Computed values

We ran GAM on InMo₂C (No. 160) and found that its mean atomic volume is 14.5 Å^3/atom.
When TlLiKAs (No. 160) (same cell size and shape as KLiTlSb) is calculated with PET-OMAD-S (machine-learned potential), the shear modulus (VRH average) is 7.30 GPa, the modulus of elasticity (Hill average) is 17.91 GPa, the stiffness matrix element C11 is 24.90 GPa, the stiffness matrix element C12 is 9.00 GPa, the stiffness matrix element C13 is 3.27 GPa and the stiffness matrix element C33 is 19.39 GPa.
When Al₃Ni₂Cr (No. 123) (under biaxial strain of -1% in the (001) plane) is calculated with GGA-PBEsol (remark: not the ground state), the total magnetic moment per atom is 0.00 μ_B/atom.
When Ge₂TiCl₇F (No. 8) is calculated with HLE17, the calculated minimum direct energy gap is 1.614 eV.
We ran LDA on Al₃Cu₅Ag₄ (No. 156) and found that its density of states within about 0.4 eV of the Fermi energy is 0.264 states/eV per atom.
When Cu₂PbGeO₄ (No. 23) is calculated with r²SCAN, the direction-averaged hole mass mh (harmonic mean) is 1.142 m_e.
We ran PET-OMat-S (machine-learned potential) on PuGe₃ (No. 221) (remark: not the ground state) and found that its formation energy is -0.42 eV per atom.
We ran revTPSS on NiMnFe₂ (No. 225) (same cell size and shape as Fe₂MnPt) and found that its total magnetic moment per atom is 2.45 μ_B/atom.
We ran GGA-PBEsol on Sn₂CdMgSb₄ (No. 82) and found that its mean atomic volume is 34.3 Å^3/atom.
When zircon-type LuVO4 (I41/amd) (-3% biaxial strain in the (001) plane) is calculated with GGA-PBEsol, the mean atomic volume is 12.2 Å^3/atom. Experiment gives unstrained LuVO4 (I41/amd) a volume of 12.80 Å³/atom (298 K, diffraction).
When SnCo₂Mn (No. 225) (uniaxial [110] strain of +1%) is calculated with HSE06, the density of states within about 0.2 eV of the Fermi energy is 0.573 states/eV per atom, the spin polarization near the Fermi level is -51.04 % and the largest on-site spin moment is 3.808 Bohr magnetons. Experiment gives unstrained SnCo2Mn (L2_1, Fm-3m) an ordered moment of 3.6 μB (for Mn).
When CdCu₂GeS₃Se (No. 8) is calculated with GGA-PBEsol (remark: doubtful: the gap is so narrow that the bands may be inverted), the average electron effective mass is 0.06 m_e.
When Cr₅B₃ (No. 140) is calculated with r²SCAN, the a is 5.410 Å, the cell parameter along the c axis is 9.862 Å, the ρ is 6.729 g/cm^3, the mean NN distance is 2.076 Å, the minimum first-shell coordination distance d_min of Cr is 2.145 Å and the longest center-to-vertex distance in the Cr coordination polyhedron is 2.253 Å. In the lab, it shows a = 5.46 Å (Cr5B3 type).
We ran OFR2 on Nb₂SiC (No. 194) (under biaxial strain of +2% in the (0001) plane) and found that its density of states within about 0.2 eV of the Fermi energy is 0.330 states/eV per atom, its E_strain is 8.261 meV atom⁻¹ and its avg. in-plane stress (+ = tension) is 5.204 GPa.
When MgZr3C (Pm-3m) is calculated with MS-PBEl, the formation energy is -0.38 eV per atom.
When La₂SrTe₂F₄ (No. 139) is calculated with HSE06, the a is 4.231 Å, the cell parameter along the c axis is 21.24 Å, the ρ is 6.085 g/cm^3, the mean NN distance is 2.716 Å, the minimum first-shell coordination distance d_min of La is 2.639 Å and the longest center-to-vertex distance in the La coordination polyhedron is 2.639 Å.